Within HSE06, Pr3Si2S8I (space group C2/c) (remark: 4f levels left out) is found to have a computed Eg of 3.51 eV.

Within DD-r²SCANH with spin-orbit coupling, Sc6WO12 (space group R-3) is found to have a computed Eg of 5.28 eV.

Within HSE06, CdBeTe2 (space group I-42d) is found to have a computed Eg of 2.69 eV.

Within HSE06, CaZnTeS (space group P3m1) is found to have a computed Eg of 2.50 eV.

Within GW (G0W0@r²SCAN), Ba3ZnON2 (space group P4/mmm) (start: r²SCAN) is found to have a computed Eg of 1.49 eV.

Within HSE06, Cd2P2Se6 (space group R-3) is found to have a computed Eg of 2.14 eV. Experimentally, it has a band gap of 2.29 eV.

Within HSE06, MgHg7O8 (space group P3m1) is found to have a computed Eg of 0.00 eV.

Within HSE06, wurtzite-derived Zn3MoN4 is found to have a computed Eg of 3.40 eV.

Within r²SCAN+rVV10, Pb3GeO5 (space group P21) is found to have a computed Eg of 2.73 eV.

Within HSE06, delafossite CuGaO2 is found to have a computed Eg of 2.42 eV. In experiments on it, the band gap is 2.55 eV (powder, optical absorption).

Within rev-vdW-DF2, tetradymite-type Sb2Te2Se (space group R-3m) is found to have a computed Eg of 0.00 eV. Experimentally, it has a band gap of 0.34 eV (296 K, optical transmission).

Within r²SCAN+rVV10, Y3InO6 (space group R-3) is found to have a computed Eg of 4.20 eV. Measurements on Y1.5In0.5O3 (alloy, Ia-3) find a band gap of 4.7 eV (film, UV-vis transmission).